Task: estimate the MACE-MPA-0 (machine-learned potential) result for Ga1 Mg1 Ru1 in Pmmm, #47 (+0.8% (100) biaxial strain).
Answer: atomic volume 18.8 A^3/atom

Task: estimate the GGA-PBEsol result for C1 Mo1 N1 Ti1 in I-4m2, #119.
Answer: atomic volume 9.7 A^3/atom

Task: estimate the MS-B86bl result for Au1 Li3 Se2 in R-3c, #167.
Answer: atomic volume 20.2 A^3/atom

Task: estimate the MACE-MPA-0 (machine-learned potential) result for γ-TiAl in P4/mmm, #123.
Answer: atomic volume 16.3 A^3/atom

Task: estimate the r2SCAN+rVV10 result for Al1 Co1 H2 O4 in Cm, #8.
Answer: atomic volume 7.9 A^3/atom

Q: What does r²SCAN give for Ba3 Lu2 O7 in I4/mmm, #139 (+1% (110) biaxial strain)?
A: The atomic volume is 16.9 A^3/atom.

Task: estimate the PET-OMat-S (machine-learned potential) result for Au2 Cu1 Ni1 Sn2 in Immm, #71.
Answer: atomic volume 18.2 A^3/atom

Q: What does r²SCAN give for Mo1 P1 Rh1 in P-62m, #189?
A: The atomic volume is 13.6 A^3/atom.

Q: What does BEEF-vdW give for K2 O8 S1 Se1 in P1, #1?
A: The atomic volume is 17.5 A^3/atom.

Task: estimate the GGA-PBEsol result for rock-salt MgSe in Fm-3m (-1.5% uniaxial strain along [111]).
Answer: atomic volume 20.0 A^3/atom

Q: What does r²SCAN give for L12 Ni₃Al (+1.6% (001) biaxial strain)?
A: The atomic volume is 11.1 A^3/atom.

Q: What does r2SCAN+D3(BJ) give for Hf4InGaC2 in P-6m2?
A: The atomic volume is 16.7 A^3/atom.

Q: What does PET-MAD-S 1.6 (machine-learned potential) give for zinc-blende ZnSe in F-43m?
A: The atomic volume is 22.7 A^3/atom.
Experiment gives ZnSe (F-43m) a volume of 22.76 Å³/atom (diffraction).

Task: estimate the BLYP result for Ag4 Rh1 in I4/m, #87 (-1.2% uniaxial strain parallel to [001]).
Answer: atomic volume 18.3 A^3/atom

Task: estimate the GGA-PBEsol result for Ga1 Sc2 Si2 in P4/mbm, #127.
Answer: atomic volume 16.9 A^3/atom

Task: estimate the MACE-MPA-0 (machine-learned potential) result for Ge5 Zn3 in R-3m, #166 (remark: doubtful: it relaxed to a cell whose proportions differ from the given one's by over 8%).
Answer: atomic volume 18.4 A^3/atom

Q: What does HSE give for Zr3Ge3Ta2C2 in Fmmm?
A: The atomic volume is 16.5 A^3/atom.

Task: estimate the MS1 result for B1 Ga4 P5 in R3m, #160.
Answer: atomic volume 18.6 A^3/atom

Q: What does r²SCAN give for Ba1 Mg2 O3 in Immm, #71?
A: The atomic volume is 13.2 A^3/atom.

Task: estimate the BEEF-vdW result for AuZn5 in P-62m (-1% biaxial strain in the (0001) plane).
Answer: atomic volume 15.7 A^3/atom

Task: estimate the r²SCAN result for Ir1 Nb3 Pt2 in P4/mmm, #123.
Answer: atomic volume 16.1 A^3/atom

Task: estimate the r²SCAN result for Cd2 Hg2 S5 Zn1 in I-4m2, #119.
Answer: atomic volume 24.4 A^3/atom

Q: What does LDA give for Mo1 Zn4 Zr1 in F-43m, #216?
A: The atomic volume is 14.3 A^3/atom.

Task: estimate the GGA-PBEsol result for Hf3PbO8 in Immm.
Answer: atomic volume 12.9 A^3/atom

Q: What does r2SCAN-L give for Ba1 Bi1 Ca1 H1 in P-6m2, #187?
A: The atomic volume is 29.2 A^3/atom.

Q: What does PET-MAD-S 1.6 (machine-learned potential) give for ordered Si₀.₂₅Ge₀.₇₅ in R3m, #160?
A: The atomic volume is 22.1 A^3/atom.

Task: estimate the rev-vdW-DF2 result for Al1 Si2 in P4/mmm, #123.
Answer: atomic volume 15.9 A^3/atom

Task: estimate the r²SCAN result for Pb1 Rh10 Sn1 in C2/m, #12 (+2% uniaxial strain parallel to [100]).
Answer: atomic volume 15.0 A^3/atom

Q: What does r²SCAN give for Pd2Si3 in P63/mmc?
A: The atomic volume is 15.7 A^3/atom.

Q: What does PET-OMat-S (machine-learned potential) give for ordered Sr₀.₅Ca₀.₅Te₃ in P-4, #81?
A: The atomic volume is 32.2 A^3/atom.

Q: What does r²SCAN give for AlZrZnSn in Pmmm?
A: The atomic volume is 18.6 A^3/atom.

Task: estimate the GGA-PBEsol result for Bi1 Br6 Cs1 Na2 in R3, #146 (+2.4% (0001) biaxial strain).
Answer: atomic volume 35.6 A^3/atom